First-principles data

hybrid DFT (HSE06) run on Zr₂N₂Te [Immm], +3% biaxial strain in the (001) plane, other dimensions held finished: calculated E_g = 0.78 eV
HSE12 run on NiAg4 [Immm] finished: calculated E_g = 0.00 eV
PBEsol+DMFT run on CoMnC₂ [Pm] finished: calculated E_g = 0.00 eV
r2SCAN+D3(BJ) run on Ru₂ZrHfN₄ [P3m1] finished: calculated E_g = 0.00 eV
TPSSh run on 3R-GaAgO₂, +2.25% biaxial strain in the (0001) plane finished: calculated E_g = 1.43 eV; vs lab value: unstrained GaAgO2 (3-layer polytype, R-3m): band gap 2.5 eV (powder, diffuse reflectance)
evGW0@r2SCAN run on Cd₃Be₂SSe₄ [I4̄m2], +3% biaxial strain in the (001) plane finished: calculated E_g = 2.26 eV
GW (G0W0 from r2SCAN) run on B1 YN, -0.8% biaxial strain in the (110) plane finished: calculated E_g = 0.74 eV; vs lab value: unstrained YN (Fm-3m): band gap 1.5 eV
DFT (LDA) run on CsRbOsO4 [I-4] finished: calculated E_g = 1.32 eV
vdW-DF-C09 run on Sc₂LaSi₄ [Immm], -1.5% biaxial strain in the (001) plane finished: calculated E_g = 0.00 eV
PBEsol0 run on RbLuO2 [R-3m] finished: calculated E_g = 5.68 eV
LDA (VWN) run on alpha-PbCsI₃ finished: calculated E_g = 1.31 eV
PBEsol+D3(BJ) run on SrLi₄As₂ [R3̄m] finished: calculated E_g = 0.80 eV
PBEsol+D3(BJ) run on ZnLi₂SiS₂Te₂ [C2] finished: calculated E_g = 1.77 eV
MS2 run on Al₄LiNa₃C₄ [P6̄m2] finished: calculated E_g = 0.00 eV
DFT (r2SCAN) run on Al₂Rb₂Se₃S [P1], at 1 GPa finished: calculated E_g = 3.50 eV
r2SCAN+D3(BJ) run on C4H6N2S2Sn [Pmmn], at 3 GPa finished: calculated E_g = 3.87 eV